We ran r2SCAN meta-GGA on a 2D sheet of PtS₂ and found that its theoretical smallest direct gap is 2.170 eV. When Ag₂ThN₂ (P3̄) (pressure: 6 GPa) is calculated with HSE06+D4, the theoretical smallest direct gap is 1.521 eV. When Ca3PbF8 (P4/mmm) is calculated with DFT-LDA, the theoretical smallest direct gap is 4.505 eV. We ran GW (G₀W₀@PBE) on ordered Mg₀.₅Hg₀.₅Se (P3m1) and found that its theoretical smallest direct gap is 0.818 eV. We ran DFT (PBE) on KScTi₂O₆ (Amm2) (pressure: 10 GPa) and found that its theoretical smallest direct gap is 2.958 eV. When C₃Si (P3m1) is calculated with DFT (PBE), the theoretical smallest direct gap is 2.896 eV. We ran HSE06 hybrid DFT on CdMgSSe (R3m) and found that its theoretical smallest direct gap is 2.397 eV. We ran revPBE on MgCdHgSe₃ (P3m1) and found that its theoretical smallest direct gap is 0.249 eV. When ZnSiN₂ (R3m) (ε_biax = +1.5% in the (0001) plane) is calculated with PBE0@PBE, the theoretical smallest direct gap is 2.593 eV. We ran revPBE on a 2D sheet of MoS₂ (uniaxially strained by +0.75% along a shortest lattice vector) and found that its theoretical smallest direct gap is 1.601 eV. When Hf3Si3N8 (P-6) is calculated with r2SCAN meta-GGA, the theoretical smallest direct gap is 2.797 eV. We ran mBJ on ordered Ba₀.₅Ca₀.₅SnO₃ (P4/mmm) and found that its theoretical smallest direct gap is 3.783 eV. When CuAu-ordered InGaSb2 (P-4m2) (+3.6% shear strain between [100] and [001]) is calculated with r2SCAN meta-GGA (remark: doubtful: the gap is so narrow that the bands may be crossed or inverted), the theoretical smallest direct gap is 0.099 eV. In experiments on unstrained Ga0.5In0.5Sb (alloy, F-43m), the band gap is 0.43 eV. We ran HSE06@PBE on ordered ZnGa₁.₅Al₀.₅O₄ (R3̄m) (ε_biax = -1.5% in the (0001) plane) and found that its theoretical smallest direct gap is 4.876 eV. We ran GW (G₀W₀@PBE) on InBr (Cmcm) and found that its theoretical smallest direct gap is 2.078 eV. As measured, InBr (Cmcm) has a smallest direct gap of 2.33 eV (2 K, polarised reflection). We ran PBE0 on Ga₆P₅As (P3m1) and found that its theoretical smallest direct gap is 2.839 eV. We ran HSE06 hybrid DFT on a sheet of Bi2ScSbTe6 and found that its theoretical smallest direct gap is 1.696 eV. When LiPF₆ (R3̄) is calculated with GW (G₀W₀@PBEsol), the theoretical smallest direct gap is 12.72 eV. When ordered Ga₀.₅Al₀.₅P₀.₅As₀.₅ (Pmm2) (ε_biax = -0.5% in the (001) plane) is calculated with MS2, the theoretical smallest direct gap is 1.761 eV. When ordered Mg₀.₅Cd₀.₅Al₂O₄ (F4̄3m) is calculated with HSE06@PBE, the theoretical smallest direct gap is 5.118 eV. When AlBN2 (C2/m) is calculated with HSE06 hybrid DFT, the theoretical smallest direct gap is 4.278 eV. We ran HSEsol on SbGaN₂ (P3m1) and found that its theoretical smallest direct gap is 0.923 eV. When CdZnS2 (P-4m2) (on the lattice of CdZnSe2) is calculated with HSE06@PBE, the theoretical smallest direct gap is 2.017 eV. When ordered In₀.₅Al₀.₅N (P3m1) is calculated with DFT (PBEsol), the theoretical smallest direct gap is 0.932 eV. Experimentally, In0.5Al0.5N (alloy, wurtzite, P63mc) has an optical gap of 2.56 eV (film, sputtered on sapphire, degenerate n-type 10^20-10^21 cm-3, Burstein-Moss shifted).